BHf2N in Cmcm by G0W0@r²SCAN => lifetime of electrons at 2 eV by G0W0 6.8 fs, inelastic mean free path of electrons at 2 eV by G0W0 4.4 nm, inelastic mean free path of electrons at 5 eV by G0W0 0.9 nm, lifetime of holes at 2 eV by G0W0 9.5 fs, inelastic mean free path of holes at 2 eV by G0W0 3.31 nm
h-gallium monotelluride by derived from AMSET without the carriers' screening of phonons (r²SCAN's bands fitted to HSE06's, with spin-orbit coupling), and from the phonons' Boltzmann equation (r²SCAN+rVV10) => peak figure of merit with electrons at 600 K for the lattice scaled from 300 K 0.261
Sr3Ga2N4 in Pnna by a photodiode's simulation (drift-diffusion, with HSE06's gap and AMSET on r²SCAN's bands) => bandwidth-efficiency product 0.00 GHz, quantum efficiency at 470 nm 0.00 %
CuPt-ordered AlAs2Ga by PBEsol, with HSE06's band energies => weighted electron mobility, the mobility times the density-of-states mass to the power 3/2 150 cm²/(V s), weighted hole mobility, the mobility times the density-of-states mass to the power 3/2 130 cm²/(V s), hole mobility in the basal plane, where the crystal is tetragonal, trigonal or hexagonal 300 cm²/(V s), electron mobility along c, where the crystal is tetragonal, trigonal or hexagonal 3500 cm²/(V s), ambipolar mobility 511 cm²/(V s)
Ba(BF4)2 in C2/m by rev-vdW-DF2 => volume 12.8 Å³ per atom; vs experimental value: volume = 12.61 Å³/atom (200 K, diffraction)
BaBiNa in P-62m by r²SCAN => lattice thermal conductivity along a at 300 K by the Boltzmann equation in r2SCAN 1.56 W/(m K), lattice thermal conductivity along b at 300 K by the Boltzmann equation in r2SCAN 1.56 W/(m K), lattice thermal conductivity along c at 300 K by the Boltzmann equation in r2SCAN 2.17 W/(m K), free path beyond which half of the heat is carried at 300 K by the Boltzmann equation in r2SCAN 22.9 nm, mean lattice thermal conductivity with one isotope of each element at 300 K by the Boltzmann equation in r2SCAN 1.77 W/(m K), share of the heat-carrying phonons' scattering that is by four-phonon collisions at 300 K by the Boltzmann equation in r2SCAN 12.8 %
C3OZr4 in Cmmm by PBEsol => phonon-limited resistivity at 300 K along the best direction 14.64 μΩ cm, ratio of the highest to the lowest resistivity by direction 1.28, phonon-limited resistivity at 77 K by Ziman's formula 1.03 μΩ cm, rise of the phonon-limited resistivity with temperature at 300 K 0.478 % per K, Drude lifetime of the electrons at 300 K 12.8 fs, plasma energy in PBEsol 4.87 eV
CNTa4(100) surface in C2/m by r²SCAN => surface energy 3.08 J/m²
aluminum orthoarsenate in I-4 by r²SCAN => formation energy -2.16 eV per atom; vs experimental value: AlAsO4 (P3121): formation enthalpy = -1431.1 kJ/mol (298.15 K)
GaNaO8W2 in C2/c by r²SCAN with the gap of HSE06, with independent particles => highest principal long-wave refractive index 1.83, energy of the single oscillator that stands for its dispersion 10.0 eV
CoSn(PO4)2 in C2/m, temperature: 300, grain: 50 by r²SCAN+U => share of the heat-carrying phonons' scattering that is by four-phonon collisions at 300 K by the Boltzmann equation in r2SCAN+U 8.6 %, free path beyond which half of the heat is carried at 300 K by the Boltzmann equation in r2SCAN+U 33.6 nm, share of the lattice thermal conductivity in r2SCAN+U at 300 K that is left in grains of 50 nm 56.9 %
Bi2CaMg2 in P-3m1 by DD-r²SCANH with spin-orbit coupling => excess of the least direct gap over the band gap by DD-r2SCANH 0.01 eV
InPt2(001) surface in I41/amd by r²SCAN => surface energy 1.07 J/m²
Os2TaTi in Fm-3m, wavelength: 633, thickness: 10 by r²SCAN => least plasma energy over polarisations 4.84 eV, ratio of the second-greatest to the greatest of the three principal plasma energies 1, reflectance at 633 nm 49 %, plasmonic quality −ε1/ε2 at 633 nm 0.00, lightness L* 78, redness a* 0.00
BiFeO6SrTi in R3 by Boltzmann equation in r²SCAN+U (remark: without scattering by spins) => ratio of the best direction's lattice thermal conductivity to the worst's at 300 K by the Boltzmann equation in r2SCAN+U 1.04, lattice thermal conductivity in r2SCAN+U at 300 K in the worst direction 2.72 W/(m K), mean lattice thermal conductivity at 300 K by the Boltzmann equation in r2SCAN+U 2.79 W/(m K)
Ni6SbTe2 in I-4m2 by r²SCAN+rVV10 => bulk modulus 124 GPa
Sc2Zr in C2/m by r²SCAN => density 4.13 g/cm³, energy above competing phases 5 meV/atom, cohesive energy 4.58 eV/atom, states at Fermi level 0.81 per eV per atom
calcium tantalum oxynitride in Pmc21 by r²SCAN => formation energy -2.67 eV per atom
Fe2Ga in Pnma by r²SCAN+DMFT at 600 K with a fixed double counting, paramagnetic, with an assumed rate for phonons => paramagnet's resistivity at 600 K by DMFT 125 μΩ cm, paramagnet's Seebeck coefficient at 600 K by DMFT -3 μV/K
Ba2Cu3S6V in C2/c by r²SCAN+rVV10 => magnetic moment 0.00 μB per atom
PbSi3Te4 in R3m by Meep, on r²SCAN+rVV10 with the gap of HSE06 => wire-grid extinction ratio at 248 nm 23.5 dB, wire-grid transmittance at 248 nm 49 %
BiTe in P-3m1 by r²SCAN+D4 => density 7.92 g/cm³, energy above competing phases 4 meV/atom, states at Fermi level 0.02 per eV per atom; vs experimental value: density = 8.16 g/cm³ (tsumoite, hexagonal)
Na2O in Fm-3m by r²SCAN+U, Reuss's bound at 300 K => Reuss bulk modulus at 300 K by r2SCAN+U 47.3 GPa; vs experimental value: bulk modulus = 55.6 GPa (synchrotron powder X-ray diffraction in a diamond anvil cell)
La6IrO12 in R-3 by r²SCAN => bulk modulus 130 GPa
Ag2O4SiZn in Pc by HSE06 => calculated least direct gap 2.30 eV, calculated band gap with spin-orbit coupling 2.17 eV, density 5.87 g/cm³, energy above competing phases 12 meV/atom
Au2BaGeSe4(001) surface in I222 by r²SCAN+rVV10 => ionization energy 5.61 eV
LiMgPdSn in F-43m by the Boltzmann equation for a metal (on r²SCAN's electron-phonon coupling, with PBEsol's spin-orbit correction) => mean free path of electrons at 300 K in r2SCAN, with any correction for spin-orbit coupling 14.8 nm, phonon-limited resistivity at 300 K in r2SCAN, with any correction for spin-orbit coupling 8.62 μΩ cm, resistivity at 300 K of a square wire 8 nm wide in r2SCAN, with any correction for spin-orbit coupling 21.6 μΩ cm, Drude lifetime of the electrons at 300 K 13.6 fs, ratio of the highest to the lowest resistivity by direction in r2SCAN, with any correction for spin-orbit coupling 1.00, phonon-limited resistivity at 300 K along the best direction in r2SCAN, with any correction for spin-orbit coupling 8.62 μΩ cm
SbSn5Te4 in I4/mmm by r²SCAN => ratio of the second-greatest to the greatest of the three principal plasma energies 1, share of sunlight that a flat surface absorbs 29 %, transmittance of daylight through a film 10 nm thick 13 %, plasmonic quality −ε1/ε2 at 633 nm 0.77, reflectance at 633 nm 77 %, contrast of the reflectance between polarisations at 633 nm 2 points
Au2GeS4Sr in I222 by HSE06 => calculated least direct gap 1.81 eV
orthorhombic MgSiN2 in Pna21 by HSE06 => magnetic moment 0.00 μB per atom
CdMg3Te4 in P-4m2 by r²SCAN+rVV10 => lattice thermal conductivity along a at 300 K by the Boltzmann equation in r2SCAN 6.60 W/(m K), lattice thermal conductivity along b at 300 K by the Boltzmann equation in r2SCAN 6.60 W/(m K), lattice thermal conductivity along c at 300 K by the Boltzmann equation in r2SCAN 4.83 W/(m K), free path beyond which half of the heat is carried at 300 K by the Boltzmann equation in r2SCAN 122.8 nm, mean lattice thermal conductivity with one isotope of each element at 300 K by the Boltzmann equation in r2SCAN 6.16 W/(m K), share of the heat-carrying phonons' scattering that is by four-phonon collisions at 300 K by the Boltzmann equation in r2SCAN 18.2 %
ThTi2O6 in C2/c by r²SCAN => density 6.43 g/cm³, energy above competing phases 2 meV/atom, cohesive energy 7.21 eV/atom; vs experimental value: density = 6.462 g/cm³ (α, synthetic, flux method, X-ray diffraction)